Simulation summary

LDA gives MgTiIrRh (space group F-43m) a volume of 14.0 Å³ per atom.

MS-PBEl gives D03 AlCu3 (uniaxially strained by -1.5% along [111]) a calculated band gap of 0.00 eV.

rVV10 predicts that H2ILa (space group P-3m1) (shear strain of +5.4% between the [11-20] and [0001] directions) has an energy relative to the unstrained cell of 1.683 meV/atom and a shear stress of 0.415 GPa.

MS-PBEl predicts that GaNbPt (space group F-43m) (remark: doubtful) has a hole mass (harmonic mean over directions) of 0.215 m_e.

r²SCAN predicts that In2SSi (space group R-3m) has a density of states within about 0.2 eV of the Fermi level of 0.385 states/eV per atom and a mean Fermi velocity of 8.152 10⁵ m/s.

r²SCAN predicts that AlMg2Pd2 (space group Immm) (uniaxially strained by +1% along [001]) has a lowest optical phonon at the zone centre (negative if imaginary) of 83.66 cm⁻¹.

HSE06 predicts that Cd2HgZnS4 (space group R3m) (+1% uniaxial strain along [1-100]) has a volume of 24.3 Å³ per atom.

HSE06 predicts that AsGa3S2 (space group Immm) has a bulk modulus of 73 GPa.

LDA gives Fe2CoSi (space group C2/m) a net moment of 1.19 μB per atom. In experiments on Fe2CoSi (F-43m), the saturation moment per atom is 1.3 μB (polycrystal, 1.8 K, SQUID magnetometry).

r2SCAN+D3(BJ) predicts that K2SiH6 (potassium hexahydridosilicate) (space group P-3m1) has an energy of formation of -0.27 eV per atom.

GGA-PBEsol gives GePd4Si (space group P4/mmm) a resistivity at 300 K of 7.1 μΩ cm.

rev-vdW-DF2 gives SiC (space group P42/mnm) a calculated band gap of 2.09 eV. As measured, SiC (4H, P63mc) has a band gap of 3.26 eV (300 K).

HISS predicts that LaMn2Si2 (space group I4/mmm) has a net moment of 1.67 μB per atom. Experiment gives LaMn2Si2 (I4/mmm) a net moment of 0.688 μB/atom (give or take 0.08, the ferromagnetic component of a canted order, at 3 K, by neutron diffraction, on a powder).

MS1 predicts that AsAu2Cs4P (space group Amm2) has a calculated band gap of 1.12 eV.

PBEsol+D3 predicts that zinc blende gallium mononitride (space group F-43m) (uniaxial ε_[111] = +2.25%, ε_⊥ = 0) has a calculated band gap of 1.55 eV. Experimentally, unstrained GaN (zincblende, F-43m) has a band gap of 3.28 eV (0 K).

GGA-PBEsol predicts that NiSb2 (nickel diantimonide) (space group Fm-3m) (lattice fixed to that of PtSb2) has a net moment of 0.00 μB per atom.

HSE06 predicts that Sc2TiGeO7 (space group Cm) (remark: doubtful: it includes the strain energy of another functional's geometry) has an energy of mixing from Sc2Ge2O7 and Sc2Ti2O7 in the C2/m structure of -4.383 meV/atom.

MACE-MPA-0 (machine-learned potential) gives Cu2S3Si (space group Cmc21) an energy of formation of -0.45 eV per atom.

r²SCAN gives Ca6S2Se3Te (space group C2/m) a mean electronic relative permittivity of 5.084 and a long-wavelength refractive index (mean over directions) of 2.255.

HSE06 predicts that BaAu2P4 (space group Fddd) (+1% biaxial strain in the (010) plane) has a volume of 23.6 Å³ per atom. As measured, unstrained BaAu2P4 (Fddd) has a volume of 22.54 Å³/atom (293 K, diffraction).

BEEF-vdW predicts that LaCo2B2 (space group I4/mmm) has a resistivity times mean free path, ρλ (along c) of 11.10 10⁻¹⁶ Ω m².

LAK gives BeS2Zn (space group P-4m2) (uniaxial ε_[001] = +3%, ε_⊥ = 0) an energy relative to the unstrained cell of 5.528 meV/atom and a uniaxial stress, positive in tension of 3.968 GPa.

r²SCAN predicts that AlBAs2 (space group P-4m2) (+1.6% uniaxial strain along [001]) has a volume of 18.3 Å³ per atom.

r²SCAN predicts that Mn3HgTe4 (space group R3m) (remark: not the ground state) has an energy of formation of -0.46 eV per atom.

r²SCAN predicts that IrLiSnTi (space group F-43m) (remark: without LO-TO splitting) has a top optical phonon of 401 cm⁻¹.

PET-MAD-S 1.6 (machine-learned potential) predicts that Ge5N8Si (space group R-3m) has a volume of 9.6 Å³ per atom.

GGA-PBEsol predicts that antiperovskite Mg3NSb (under 2 GPa pressure) has a volume of 16.0 Å³ per atom.

HSE06 predicts that NaH2N (space group C2) has a calculated smallest direct gap of 3.359 eV.

HSE06 gives Cd2SSe3Zn2 (space group P3m1) a lowest optical phonon at the zone centre (negative if imaginary) of 31.80 cm⁻¹.

PET-MAD-S 1.6 (machine-learned potential) predicts that OSSb (space group I4/mmm) (uniaxially strained by -1% along [110]) has a volume of 17.4 Å³ per atom.

r²SCAN predicts that Al2P2Sr (space group P63/mmc) has a lowest optical phonon at the zone centre (negative if imaginary) of 57.22 cm⁻¹.

SevenNet-0 (machine-learned potential) predicts that CdO4Zn3 (space group Amm2) has an energy of formation of -1.31 eV per atom.